compound & symmetry & case & functional & remark & result & expt. \\
\hline
silver chloride & R3m & - & MACE-MPA-0 (machine-learned potential) & - & modulus of rigidity (Hill average) 2.62 GPa; isotropic Young's modulus in the Voigt–Reuss–Hill (VRH) scheme 7.65 GPa; elastic stiffness c11 35.48 GPa; elastic stiffness c12 30.20 GPa; elastic stiffness c13 27.97 GPa; elastic stiffness c33 38.10 GPa & AgCl (Fm-3m): shear modulus 8.03 GPa (isotropic average of measured elastic constants), Young's modulus 20 GPa \\
silver aluminum telluride & Pna2$_{1}$ & - & DFT (PBEsol) & doubtful & average electronic part of the relative permittivity 8.821; zero-frequency electronic refractive index (directional average) 2.970 & - \\
skutterudite LaOs$_{4}$As$_{12}$ & - & - & DFT (PBEsol) & - & near-Fermi-level density of states (DOS, window half-width ≈ 0.4 eV) 0.568 states/eV per atom & - \\
Sr$_{3}$Sc$_{2}$Cu$_{2}$O$_{5}$Se$_{2}$ & I4/mmm & - & DFT (PBEsol) & - & CBM effective mass 0.29 mₑ & - \\
Ba$_{2}$PtNiS$_{6}$ (barium platinum nickel sulfide) & Fm$\bar{3}$m & - & DFT-LDA & - & near-Fermi-level density of states (DOS, window half-width ≈ 0.2 eV) 1.181 states/eV per atom & - \\
Co2Te & Cmcm & - & optB86b-vdW & - & magnetization M 0.74 μB per atom & - \\
NaLa$_{2}$TaO$_{6}$ (sodium lanthanum tantalum oxide) & P2$_{1}$/c & +4.5% shear deformation between [010] and [001] & PET-OMat-S (machine-learned potential) & - & strain energy E$_{s}$ 5.262 meV/atom; stress in shear 2.646 GPa & - \\
PdSBr & C2/m & - & r²SCAN+rVV10 & - & shortest Br–neighbor distance in the first coordination shell 2.504 Å; maximum first-shell Br–neighbour separation r$_{max}$ 2.504 Å & - \\
Nb$_{5}$Al$_{2}$C$_{2}$N & R$\bar{3}$m & - & DFT (PBEsol) & - & near-Fermi-level density of states (DOS, window half-width ≈ 0.2 eV) 0.338 states/eV per atom & - \\
HfVZr3S10 & P3m1 & - & r²SCAN+D3(BJ) & - & largest local spin magnetic moment μ$_{spin}$ 1.424 μB & - \\
SnMg$_{2}$F$_{6}$ (tin magnesium fluoride) & P$\bar{6}$2m & - & SevenNet-0 (machine-learned potential) & - & average volume per atom 14.0 Å^3/atom & - \\
Y-Zn-Pb compound Y$_{2}$Zn$_{2}$Pb & P4/mbm & - & r²SCAN-L & doubtful: it includes the strain energy of another functional's geometry & heat of formation -0.45 eV/atom & - \\